Simulation summary

Formula & Symmetry & System & Method & Remark & Result & experiment \\
\hline
D019 GaMn3 & P63/mmc & at 4 GPa & DFT-r2SCAN & not the ground state & lattice constant a 5.388 Å; lattice constant c 4.371 Å; density 7.087 g/cm³; mean distance to the nearest neighbour 2.669 Å; shortest distance from Ga to another atom 2.674 Å & GaMn3 (P63/mmc) at ambient pressure: a = 5.391, c = 4.348 Å; GaMn3 (tetragonal, I4/mmm) at ambient pressure: density = 7184 kg/m³ (300 K, from X-ray cell) \\
Bi3Sn2Au6Sb & Amm2 & +1.6% uniaxial strain along [001] & DFT-r2SCAN & - & lattice constant a 5.773 Å; lattice constant b 5.770 Å; lattice constant c 17.77 Å; density 12.16 g/cm³; mean distance to the nearest neighbour 2.864 Å; shortest distance from Bi to its first shell of neighbours 2.861 Å & - \\
Ca3SiO & Imma & +2% uniaxial strain along [100] & DFT-HSE06 & - & lattice constant a 6.787 Å; lattice constant b 9.384 Å; lattice constant c 6.654 Å; density 2.575 g/cm³; mean distance to the nearest neighbour 2.516 Å; shortest distance from Si to its first shell of neighbours 3.098 Å & Ca3SiO (Imma): a = 6.67, b = 9.43, c = 6.67 Å (powder X-ray diffraction, on the paper's own axes) \\
Si2C3 & Imma & +1.6% biaxial strain in the (010) plane & r2SCAN+D3(BJ) & - & lattice constant a 2.535 Å; lattice constant b 19.97 Å; lattice constant c 4.437 Å; density 2.726 g/cm³; mean distance to the nearest neighbour 1.674 Å; shortest distance from C to its first shell of neighbours 1.470 Å & - \\